{"formula": "In5GaN6(10-10) slab", "sg": "P31m", "case": "film 10.4 angstroms in thickness", "xc": "hybrid DFT (HSE06)", "conduction band minimum below the vacuum level [eV]": 4.42}
{"formula": "ZrTiInN", "sg": "P-6m2", "xc": "DFT (PBE)", "atomic volume [Å3/atom]": 16.1}
{"formula": "monoclinic KH2N", "xc": "DFT (PBE)", "cell length a [Å]": 4.645, "b-axis lattice constant [Å]": 3.817, "lattice parameter c [Å]": 6.343, "density [g/cc]": 1.639, "mean nearest-neighbor separation [Å]": 1.473, "conventional-cell β [degrees]": 96.74, "experiment": "a = 4.586, b = 3.904, c = 6.223 Å (on the paper's own axes), density = 1.64 g/cm³ (298 K)"}
{"formula": "HfCoNiSi2(100) slab", "sg": "I-4m2", "case": "film 7.5 angstroms in thickness", "xc": "DFT (PBE)", "density of electronic states g(E) within roughly 0.2 eV on either side of the Fermi level [states/eV per atom]": 0.785}
{"formula": "PdNb2S6", "sg": "C2/m", "xc": "DFT-LDA", "remark": "doubtful: it includes the strain energy of another functional's geometry", "E_form [eV per atom]": -0.96}
{"formula": "Al6P3As2Sb", "sg": "C2", "case": "(100) surface, 18.0 Å film", "xc": "HSE03", "conduction band minimum below the vacuum level [eV]": 4.37}
{"formula": "CaCu5-type LaCo5", "xc": "DFT (r2SCAN)", "remark": "doubtful: it includes the strain energy of another functional's geometry", "E_form [eV per atom]": 0.04}
{"formula": "ordered In0.75Ga0.25As", "sg": "P-43m", "case": "lead at the gallium position, 1 out of 4", "xc": "LAK", "remark": "doubtful: it includes the strain energy of another functional's geometry", "energy of substitution [eV]": 1.33}
{"formula": "alpha-stannous oxide", "sg": "P4/nmm", "case": "copper at the tin position, 1 out of 16", "xc": "r2SCAN+rVV10", "cell length a [Å]": 3.784, "lattice parameter c [Å]": 4.770, "mean dopant–neighbour distance over the 4 closest atoms [Å]": 1.938, "atomic volume change ΔΩ/Ω0 [%]": -0.260}
{"formula": "Pb2CdI6", "sg": "P3m1", "case": "Ga substituting for Pb (site 1 of 2), 1 in 8", "xc": "rev-vdW-DF2", "cell length a [Å]": 4.418, "lattice parameter c [Å]": 21.01, "mean dopant–neighbour distance over the 6 closest atoms [Å]": 3.039, "atomic volume change ΔΩ/Ω0 [%]": -1.372}
{"formula": "TaNbC2", "sg": "P-6m2", "case": "(11-20) surface, 9.2 Å film", "xc": "DFT (PBE)", "work function φ [eV]": 3.92}
{"formula": "HfTa2ZrSi4", "sg": "Pmm2", "case": "neutral Hf vacancy, 32-atom cell", "xc": "DFT (r2SCAN)", "density of electronic states g(E) within roughly 0.4 eV on either side of the Fermi level [states/eV per atom]": 0.494}